rutile-phase TiO2 containing 1 Ba and 2 Ta in place of Ti atoms per 8 formula units, most stable ordering identified (Cm), optimized at zero stress, undistorted rutile axes labeled so that a ≤ b
functional: DFT (LDA)
remark: not checked against measurements; the rutile cell is probably only metastable; the rutile cell is partly reconstructed
lattice constant a: 5.175 Å
lattice constant b: 5.175 Å
lattice constant c: 3.053 Å
volume per formula unit: 39.57 Å³
largest deviation of a cell angle from 90°: 14.2 degrees

cubic rocksalt (B1) GaN with 4.17% antimony substitution on the cation sublattice, fully relaxed, single Ga46Sb2N48 SQS
functional: DFT (r2SCAN)
remark: not checked against measurements; an electronic state is unsure
lattice constant a: 4.260 Å

layered hexagonal GaN doped with 33.3 cat% In, held flat, epitaxially strained to the (0001) plane of the wurtzite phase at -1% biaxial strain, single Ga32In16N48 SQS
functional: DFT (r2SCAN)
remark: not checked against measurements
lattice constant a: 3.271 Å
lattice constant c: 5.533 Å

Zn-Hf co-doped wurtzite AlN with 16.7% Zn and 16.7% Hf on the cation sites, (0001) film, ε_xx = ε_yy = -1%, single SQS cell (Al32Zn8Hf8N48)
functional: DFT (PBEsol)
remark: not checked against measurements
lattice constant a: 3.187 Å
lattice constant c: 5.103 Å

layered hexagonal (held flat) GaN with Sc on 41.7% of the cation sites, clamped to the wurtzite phase's (0001) plane at -1% biaxial strain, one quasi-random Ga28Sc20N48 cell
functional: DFT (r2SCAN)
remark: not checked against measurements
lattice constant a: 3.304 Å
lattice constant c: 4.900 Å

Mg-Si co-doped wurtzite AlN with 16.7% Mg and 16.7% Si on the cation sites, (0001) film, ε_xx = ε_yy = -3%, single SQS cell (Al32Mg8Si8N48)
functional: DFT (PBEsol)
remark: not checked against measurements
lattice constant a: 3.032 Å
lattice constant c: 5.084 Å

wurtzite AlN:Hf with 18.8% cation-site substitution and 6.25% of cation sites vacant for charge compensation, fully relaxed, single Al36Hf9N48 SQS
functional: DFT (r2SCAN)
remark: not checked against measurements
lattice constant a: 3.222 Å
lattice constant c: 4.960 Å

D022 Al3Ti in I4/mmm
functional: DFT (PBEsol)
lattice constant a: 3.816 Å
lattice constant c: 8.550 Å
experimental value: a = 3.849 Å (tetragonal)

layered hexagonal (held flat) Al0.67Sc0.33N with In on 16.7% of the cation sites, stress-free, one quasi-random Al24Sc16In8N48 cell
functional: r²SCAN+rVV10
remark: not checked against measurements
lattice constant a: 3.499 Å
lattice constant c: 4.422 Å

Zn-Ta co-doped wurtzite GaN with 16.7% Zn and 8.33% Ta on the cation sites, fully relaxed, single Ga36Zn8Ta4N48 SQS
functional: hybrid DFT (HSE06)
remark: not checked against measurements
lattice constant a: 3.225 Å
lattice constant c: 5.211 Å

zinc-substituted zincblende GaN with a cation-site dopant fraction of 6.25% balanced by vacancies at 2.08% of the nitrogen positions, fully relaxed, single Ga45Zn3N47 SQS
functional: DFT (PBEsol)
remark: not checked against measurements
lattice constant a: 4.512 Å

SrTiO3 perovskite, (001) film clamped to the lattice of SrMoO3, space group Ima2, pseudocubic axes a ≤ b
functional: DFT (LDA)
remark: not checked against measurements
lattice constant a: 3.919 Å
lattice constant b: 3.919 Å
lattice constant c: 3.806 Å
volume per formula unit: 58.45 Å³
mean bond angle at the anions that join octahedra: 168.4 degrees

wurtzite Al0.67Sc0.33N with Ca on 2.08% of the cation sites and O on 2.08% of the anion sites, stress-free, one quasi-random Al31Sc16CaN47O cell
functional: r²SCAN+rVV10
remark: not checked against measurements
lattice constant a: 3.278 Å
lattice constant c: 4.987 Å

AlN with dual cation substitution by Zn (25%) and Ta (12.5%) in the layered-hexagonal (h-BN-type) phase, layers held planar, fully relaxed, single Al30Zn12Ta6N48 SQS
functional: DFT (r2SCAN)
remark: not checked against measurements
lattice constant a: 3.360 Å
lattice constant c: 4.355 Å

tetragonal Ni2YSi2 in No. 139
functional: DFT (r2SCAN)
lattice constant a: 3.9479 Å
lattice constant c: 9.4912 Å
experimental value: a = 3.963, c = 9.544 Å (powder X-ray diffraction)

Hf0.5Zr0.5O2, polar orthorhombic Pca21 structure, O sublattice 1.56% vacant with no charge compensation, (111) film, ε_xx = ε_yy = -2%, single SQS cell (Hf16Zr16O63)
functional: DFT (PBEsol)
remark: not checked against measurements
lattice constant a: 5.194 Å
lattice constant b: 5.003 Å
lattice constant c: 5.016 Å